Computed values

Crystal  Space group  System  Theory  Remark  Result  experiment
AuCu3-type UPb3  -  -  PBEsol  not the ground state  cell volume per atom 26.6 Å³/atom  volume 27.49 Å³/atom (diffraction)
cubic indium monophosphide  F-43m, #216  +6.75% [001]/[110] shear strain  optB86b-vdW  -  energy relative to the unstrained structure 15.12 meV atom⁻¹; τ_shear 2.757 GPa  -
NICl6  P-42_1m, #113  -  SevenNet-l3i5+D3(BJ) (machine-learned potential)  without LO-TO splitting  highest Γ-point phonon frequency 606 cm^-1  -
BaEu2Cu6Al3  C2/m, #12  under biaxial strain of +2.4% in the (010) plane  PBEsol  -  unit-cell edge length a 7.545 angstrom; unit-cell edge length b 12.61 angstrom; cell parameter along the c axis 5.851 angstrom; calculated density 5.978 g/cm³; average distance from each atom to its closest neighbor 2.598 angstrom; minimum first-shell distance around Cu 2.460 angstrom  -
Sn4CGe3  P3m1, #156  +3.6% [0001]/[1-100] shear strain  r2SCAN  -  near-Fermi-level density of states (DOS, window half-width ≈ 0.2 eV) 0.229 states/eV per atom; energy relative to the unstrained structure 2.778 meV atom⁻¹; τ_shear 1.033 GPa  -
V3WTi2C6  P-3m1, #164  -  optB86b-vdW  -  near-Fermi-level density of states (DOS, window half-width ≈ 0.4 eV) 0.457 states/eV per atom  -
CaHF (calcium fluoride hydride)  P4/nmm, #129  -  PBEsol  -  cell volume per atom 13.2 Å³/atom  -
CrCo3  Pmmn  -  LDA  -  near-Fermi-level density of states (DOS, window half-width ≈ 0.2 eV) 1.144 states/eV per atom; spin polarisation near the Fermi level -1.38 %; highest spin magnetic moment among all atomic sites 0.521 μB  -
Ta2NbSiC4  P3m1, #156  -  HSE06  doubtful: it includes the strain energy of another functional's geometry  heat of formation 0.00 eV per atom  -
ordered Ga0.25In0.75N  Imm2, #44  -  LDA  -  near-Fermi-level density of states (DOS, window half-width ≈ 0.2 eV) 0.047 states/eV per atom  -
Cu2CdSnS4 (copper cadmium tin sulphide)  Fmm2, #42  -  MACE-MPA-0 (machine-learned potential)  -  cell volume per atom 21.8 Å³/atom  -
Zr4W  I4/m, #87  -  r2SCAN+SOC  -  cell volume per atom 21.6 Å³/atom  -
Cd4PbTe5  R-3m, #166  -  PBEsol  -  heat of formation -0.29 eV per atom  -
NbMo2Se4Te2  P-6m2, #187  -  r2SCAN+D3(BJ)  -  heat of formation -0.61 eV per atom  -
AuSnBi  Cm, #8  -  PBEsol  -  near-Fermi-level density of states (DOS, window half-width ≈ 0.2 eV) 0.344 states/eV per atom; mean carrier speed at the Fermi energy 7.465 10⁵ m/s  -
Ir3Co  I4/mmm, #139  under uniaxial strain of +2% in the [001] direction  MACE-MPA-0 (machine-learned potential)  -  cell volume per atom 13.8 Å³/atom  -
RaSiCl6  R-3, #148  -  PBEsol  doubtful  hole conductivity effective mass (directional harmonic mean) 2.208 m₀  -
Sr2Cu2ZnO2Se2  I4/mmm, #139  -  GAM  -  calculated energy band gap 0.53 eV  band gap 2.16 eV (powder, diffuse reflectance)
Co2B (dicobalt boride)  P6_3/mmc, #194  -  PBEsol  -  C13 232.9 GPa; C33 474.9 GPa; C44 127.5 GPa; highest spin magnetic moment among all atomic sites 0.749 μB; Poisson's ratio (Hill) 0.315; speed of sound (longitudinal, polycrystalline) 7.052 km/s  Co2B (tetragonal CuAl2-type, I4/mcm): ordered moment 0.8 μB (for Co)
BaSrRu2O6  P6_3/mmc, #194  pressurized to 2 GPa  r2SCAN  -  cell volume per atom 12.9 Å³/atom  -
Cr4MgGa  P4/nmm, #129  -  r2SCAN  not the ground state; doubtful  heat of formation 0.20 eV per atom  -
Sn5Ge3O8  P4mm  -1.2% biaxial strain in the (001) plane  rev-vdW-DF2  -  cell volume per atom 16.3 Å³/atom  -
YTaN2  P3m1, #156  ordering with P3m1 symmetry, 12% of pairs unlike  r2SCAN  -  calculated density 10.02 g/cm³; average distance from each atom to its closest neighbor 2.274 angstrom; unit-cell edge length a 3.227 angstrom; cell parameter along the c axis 21.91 angstrom  -
Al2SbBi  P-4m2, #115  lattice fixed to that of Ga2SbBi  LDA  -  C33 79.10 GPa; C44 35.92 GPa; Poisson's ratio (Hill) 0.282; speed of sound (longitudinal, polycrystalline) 4.122 km/s; v_t (polycrystal) 2.271 km/s; Debye temperature from elastic constants 243.2 K  -
Y3ZnGa2  I4/mmm, #139  under biaxial strain of +3% in the (001) plane  r2SCAN  -  near-Fermi-level density of states (DOS, window half-width ≈ 0.4 eV) 0.544 states/eV per atom; energy relative to the unstrained structure 11.85 meV atom⁻¹; mean biaxial stress (tension positive) 2.951 GPa  -
ordered GaP0.5As0.5  Cm, #8  +3% biaxial strain in (010), no Poisson relaxation  HLE17  -  calculated energy band gap 0.66 eV  unstrained GaP0.5As0.5 (alloy, F-43m): band gap 2.0 eV (300 K)
YGeTaO6  P312, #149  -3% biaxial strain in (0001), no Poisson relaxation  HSE06  -  calculated smallest direct gap 5.665 eV; median photon energy hν for optical transitions 11.45 eV  -
W2VSnS8  Imm2  -2.25% biaxial strain in the (010) plane  r2SCAN+D3(BJ)  -  cell volume per atom 18.3 Å³/atom  -
Sr2CoPd3Ga4  P-4m2, #115  -  PBEsol  -  unit-cell edge length a 4.268 angstrom; cell parameter along the c axis 10.36 angstrom; calculated density 7.326 g/cm³; average distance from each atom to its closest neighbor 2.656 angstrom  -
As2WTe3  P-3m1, #164  -  MS0  doubtful: it includes the strain energy of another functional's geometry  heat of formation 0.37 eV per atom  -
NbMo3Se7Te  P3m1, #156  -  HSE06+D3(BJ)  -  near-Fermi-level density of states (DOS, window half-width ≈ 0.4 eV) 0.217 states/eV per atom  -
PrSCl  P4/nmm, #129  +3.6% [110]/[001] shear strain  B3LYP  -  calculated energy band gap 2.23 eV  -